Calculated properties

According to PBE+U, double perovskite Ca₂FeOsO₆ has a unit-cell parameter a of 5.415 Å, a lattice parameter b of 5.583 Å, a c-axis lattice parameter of 9.439 Å and an angle β between the conventional lattice vectors a and c of 125.0 deg. In the lab, it shows a = 5.393, b = 5.508 Å (on the paper's own axes).
At the DFT-r2SCAN level, a nanosheet of aluminum chloride (under an in-plane biaxial strain of -1%) shows an E_strain of 1.846 meV atom⁻¹ and a mean in-plane stress (σ_xx + σ_yy)/2 (negative in compression) of -0.625 N/m.
According to HSEsol, orthorhombic Mg₂ZrGeO₆ [Pmm2, #25] has a computed band gap E_g of 3.8 eV.
At the SevenNet-l3i5+D3(BJ) (machine-learned potential) level, tetragonal ordered Cs₀.₅Na₀.₅TaO₃ [P4/mmm, #123] shows a ΔH_f of -2.6 eV/atom.
At the MACE-MPA-0 (machine-learned potential) level, Fe6Co6PtNi [P4mm] (+1.5% uniaxial strain along [100]) shows an E_strain of 1.016 meV atom⁻¹ and a uniaxial stress (+ tensile, − compressive) of 1.773 GPa.
According to DFT (LDA), hexagonal ReSeTe [P6̄m2, #187] (using the WSeTe cell parameters) has a magnetization M of 0.0 Bohr magnetons per atom.
At the MACE-MPA-0 (machine-learned potential) level, tetragonal intermetallic ZrCuPb₂ [P4/nmm, #129] (biaxial ε_∥ = +2.4%, (001) plane) shows a mean atomic volume of 22 Å³/atom.
According to DFT-PBEsol, orthorhombic intermetallic CoPd [Pmm2, #25] (ferromagnetic order) has a ΔH_f of 0.1 eV/atom.
At the DFT-PBE level, monoclinic GaLuO₃ (gallium lutetium oxide) [C2/m, #12] shows a mean atomic volume of 13 Å³/atom.
According to MACE-MPA-0 (machine-learned potential), monoclinic Li₂MnO₃ (biaxial ε_∥ = -3%, (001) plane) has an E_strain of 17.74 meV atom⁻¹ and a mean biaxial stress (tension positive) of -11.52 GPa.
At the DFT-r2SCAN level, orthorhombic GeZrS₃O [Amm2, #38] shows a density of states within about 0.2 eV of the Fermi energy of 0.194 states/eV per atom.
At the SevenNet-0 (machine-learned potential) level, monoclinic In₃Al₂BAs₆ [Cm, #8] shows a mean atomic volume of 24 Å³/atom.